First-principles data

| crystal | space group | system | method | result | expt. |
|---|---|---|---|---|---|
| β-TaNO | P21/c | at 15 GPa | HSE06 | lattice parameter a 4.873 Å; lattice constant b 4.973 Å; c 5.082 Å; ρ 11.53 g/cm^3; ⟨dNN⟩ 1.997 Å; shortest Ta nearest-neighbour distance 1.985 Å | TaNO (baddeleyite (monoclinic), P21/c): a = 4.967, b = 5.035, c = 5.183 Å (300 K, powder XRD, on the paper's own axes) |
| Sc2Ru3Co | R-3m | - | GGA-PBEsol | lattice parameter a 5.066 Å; c 12.24 Å; ρ 8.274 g/cm^3; ⟨dNN⟩ 2.655 Å; shortest Sc nearest-neighbour distance 2.942 Å; maximum first-shell Sc–neighbour separation r_max 3.099 Å | - |
| HfTiNi2Si2 | Amm2 | - | r²SCAN | lattice parameter a 3.614 Å; lattice constant b 3.512 Å; c 13.64 Å; ρ 7.670 g/cm^3; ⟨dNN⟩ 2.493 Å; shortest Ti nearest-neighbour distance 2.397 Å | - |
| MgSiO3 post-perovskite | - | under uniaxial strain of +1.2% in the [100] direction | HSE06 | lattice parameter a 2.711 Å; lattice constant b 9.075 Å; c 6.629 Å; ρ 4.088 g/cm^3; ⟨dNN⟩ 1.843 Å; shortest Si nearest-neighbour distance 1.782 Å | unstrained MgSiO3 (enstatite, Pbca): density 3.209 g/cm³ (298 K, specific gravity) |
| Ag3P11 | Cm | under 3 GPa | HSE06 | lattice parameter a 12.86 Å; lattice constant b 7.475 Å; c 6.530 Å; ρ 4.013 g/cm^3; ⟨dNN⟩ 2.229 Å; shortest Ag nearest-neighbour distance 2.448 Å | Ag3P11 (monoclinic, Cm) at ambient pressure: density 3.88 g/cm³ (X-ray density, X-ray diffraction) |
| Hf2TlC | P63/mmc | under uniaxial strain of -1.5% in the [0001] direction | r²SCAN | lattice parameter a 3.339 Å; c 14.51 Å; ρ 13.60 g/cm^3; ⟨dNN⟩ 2.476 Å; shortest Hf nearest-neighbour distance 2.267 Å; maximum first-shell Hf–neighbour separation r_max 2.267 Å | unstrained Hf2TlC (M2AX (211 MAX phase), P63/mmc): density 13.65 g/cm³ (theoretical density from lattice parameters); unstrained Hf2TlC (MAX phase, P63/mmc): a = 3.32, c = 14.62 Å |
| WGeO4 | P4/mmm | under 12 GPa | r²SCAN | lattice parameter a 3.376 Å; c 4.843 Å; ρ 9.640 g/cm^3; ⟨dNN⟩ 2.075 Å; shortest W nearest-neighbour distance 2.074 Å; maximum first-shell W–neighbour separation r_max 2.074 Å | - |
| Co5Si3 | Cmmm | - | r²SCAN | lattice parameter a 6.306 Å; lattice constant b 7.219 Å; c 3.621 Å; ρ 7.634 g/cm^3; ⟨dNN⟩ 2.334 Å | - |